Computed values

HSE06+D3(BJ) run on C10H2CuF12O4 [#2], under 4 GPa pressure finished: theoretical electronic band gap = 3.7 eV
HSE06 run on V10Fe [#12] finished: theoretical electronic band gap = 0.0 eV
r²SCAN run on Hf2TiPd4As4 [#6] finished: theoretical electronic band gap = 0.0 eV
HSE06 run on CaPbSeS [#99] finished: theoretical electronic band gap = 1.0 eV
r2SCANh run on Cu2HgSiS2TeSe [#1], -3% biaxial strain parallel to (001) finished: theoretical electronic band gap = 1.3 eV
HISS run on Fe7Co3PdNi3 [#99] finished: theoretical electronic band gap = 0.0 eV
HSE12s run on NbS2 [#166] finished: theoretical electronic band gap = 0.0 eV; vs lab value: NbS2 (P63/mmc): band gap 0 eV (a metal, no gap)
r2SCAN0 run on In6P2AsSb3 [#156] finished: theoretical electronic band gap = 0.6 eV
N12-SX run on Sr2SiPtO6 [#87] finished: theoretical electronic band gap = 2.2 eV
r²SCAN run on TaMnRhPt [#47], magnetic configuration: parallel finished: theoretical electronic band gap = 0.0 eV
HISS run on Hf5TiRh8In2 [#10] finished: theoretical electronic band gap = 0.0 eV
HSE06 run on In4GaB2N7 [#44] finished: theoretical electronic band gap = 1.3 eV
HSE06 run on NiPdIn2 [Pmm2], -0.5% biaxial strain in the (001) plane finished: theoretical electronic band gap = 0.0 eV
HSE06 run on YB12 [Fm-3m], on the lattice of UB12 finished: theoretical electronic band gap = 0.0 eV; vs lab value: unstrained YB12 (Fm-3m): band gap 0 eV (a metal, no gap)
PBEsol run on Ba2HfSe4 [#139] finished: theoretical electronic band gap = 0.4 eV
HSE06 run on SrAl2PtO6 [R-3] finished: theoretical electronic band gap = 4.5 eV